Co$_5$Pt$_6$ (Immm) by TM => density of states within about 0.4 eV of the Fermi energy 1.039 states/eV per atom, electron spin polarization in an energy window around E$_F$ -49.90 %, largest on-site spin moment 2.034 μB
Mn$_2$O$_3$ (R$\bar{3}$), -2% (0001) biaxial strain by SevenNet-l3i5 (machine-learned potential) (remark: doubtful) => atomic volume 10.3 Å^3/atom [measured: unstrained Mn2O3 (R-3): volume = 9.87 Å³/atom (diffraction)]
Li$_2$AuSb (F$\bar{4}$3m) by SevenNet-l3i5 (machine-learned potential) => atomic volume 18.2 Å^3/atom [measured: volume = 16.71 Å³/atom (diffraction)]
C$_5$FeO$_5$ (C2/c), +1% (001) biaxial strain by HSE06+D3 => first-shell Fe bond distance (max.) 1.799 Å, strain component in the direction normal to (001) -1.030 %
Li6LaSc (P4/mmm) by WC => density of states within about 0.2 eV of the Fermi energy 1.207 states/eV per atom
Fr$_2$TiH$_6$ (P$\bar{3}$m1) by HSE06 => incompressibility 11 GPa
CaMgTi$_4$O$_{10}$ (Amm2), -1% strain applied along the [001] axis by HSE06 => atomic volume 13.8 Å^3/atom
CoAgAl$_6$ (R$\bar{3}$) by PET-OMat-S (machine-learned potential) => atomic volume 18.9 Å^3/atom
MgLi$_2$SiS$_2$Se$_2$ (Pm), ordering with Pm symmetry, 50% of pairs unlike by GGA-PBEsol => formation enthalpy -1.05 eV per atom
BaAg$_2$SnSe$_4$ (I$\bar{4}$2m) by r²SCAN => cell length a 7.292 Å, lattice constant c 8.529 Å, density 5.769 g cm⁻³, nearest-neighbor distance averaged over all atoms 2.689 Å [measured: BaAg2SnSe4 (orthorhombic, I222): density = 5.941 g/cm³ (X-ray density)]
Sr$_4$Sn$_3$Si (Pmm2) by PET-MAD-S 1.6 (machine-learned potential) => incompressibility 35 GPa
Sn$_4$GeSi$_3$ (P3m1) by WC (remark: doubtful: it includes the strain energy of another functional's geometry) => formation enthalpy 0.20 eV per atom
Cd$_5$HgS$_3$Te$_3$ (Cm), -1.6% (001) biaxial strain by HSE06 => first-shell Hg bond distance (max.) 2.778 Å, strain component in the direction normal to (001) 1.754 %
CaVAsO$_6$ (P312) by LDA => CBM effective mass 0.96 m_e
Ag$_2$HfSO$_6$ (Fm$\bar{3}$m) by r²SCANh => calculated smallest valence-to-conduction band gap at the same k-point 4.006 eV
SnHg$_5$S$_3$TeSe$_2$ (Cm) by r²SCAN => average nearest-neighbor distance at the 6-coordinate Hg site 2.984 Å
Mg2AuZn3 (R-3m) by GGA-PBEsol => atomic volume 16.4 Å^3/atom
K$_4$NaLiB$_2$P$_4$ (Cm) by GGA-PBEsol => CBM effective mass 0.92 m_e
D03-ordered Fe$_3$Al, -1.2% strain applied along the [111] axis by GGA-PBEsol => atomic volume 11.3 Å^3/atom
MnFeSi$_2$ (P2$_1$) by OFR2 => net magnetic moment μ 0.68 μB per atom
VSi$_2$ (Fm$\bar{3}$m) by LDA => density of states within about 0.2 eV of the Fermi energy 1.048 states/eV per atom, mean Fermi speed 3.726 10⁵ m/s, largest on-site spin moment 0.000 μB
Rb$_3$TaS$_4$ (I$\bar{4}$3m), in the unit cell of Rb$_3$TaSe$_4$ by AM05 => directionally averaged hole effective mass (harmonic mean) 1.851 m_e
Co$_4$CdIn$_3$ (P4/mmm) by HSE06 => formation enthalpy 0.45 eV per atom
P$_3$AsS$_6$ (P2$_1$/m) by rev-vdW-DF2 => CBM effective mass 0.30 m_e